- LaLiTe2 (space group R-3m): DFT-HSE06 electron effective mass 0.39 m_e
- CaTl2F4 (space group I4/mmm): HSEsol electron effective mass 0.50 m_e
- In2GaZr (space group I4/mmm): PET-OMAD-S (machine-learned potential) elastic constant C44 57.75 GPa, Poisson's ratio (Hill average) 0.233, longitudinal speed of sound in a polycrystal 4.571 km/s, transverse speed of sound in a polycrystal 2.698 km/s, elastic Debye temperature 327.1 K
- MgTiF6 (space group Fm-3m): DFT (LDA) (remark: doubtful) electron effective mass 5.03 m_e
- Ba3GeO5 (space group P-43m): r2SCAN+D3(BJ) electron effective mass 0.41 m_e
- thortveitite-type In2Ge2O7 (space group C2/m), +1% biaxial strain in the (001) plane: DFT-r2SCAN volume 13.1 Å³/atom [experiment: unstrained In2Ge2O7 (C2/m): volume = 12.73 Å³/atom (300 K, diffraction)]
- Fe2CaSi2 (space group I4/mmm), uniaxial [100] strain of +2%, laterally clamped: DFT (LDA) magnetic moment 0.53 μB/atom
- TiAgNaRb2Te4 (space group C222): HLE17 hole mass (harmonic mean over directions) 0.867 m_e
- GaAl3As2Sb2 (space group P-4m2): DFT-PBEsol hole mass (harmonic mean over directions) 0.152 m_e, shear modulus (Hill average) 33.89 GPa, Young's modulus (Hill average) 85.92 GPa, elastic constant C11 114.5 GPa, elastic constant C12 26.08 GPa
- Y2NBi (space group P4/nmm): DFT-PBEsol volume 22.7 Å³/atom
- Al3BN2P2 (space group P3m1): TM formation energy -0.65 eV/atom
- VCsAs2 (space group Fd-3m): DFT-r2SCAN (remark: without LO-TO splitting) highest zone-center phonon 341 cm-1
- CaSn2Se3 (space group I4/mmm): PET-OMat-S (machine-learned potential) volume 27.6 Å³/atom
- Pt3Se4Te2 (space group P3m1): r2SCAN+D3(BJ) (remark: without LO-TO splitting) highest zone-center phonon 218 cm-1
- SnAgBaNaS4 (space group I-4): mTASK electron effective mass 0.76 m_e
- InCuMgTe3 (space group Cm): DFT-PBEsol volume 30.8 Å³/atom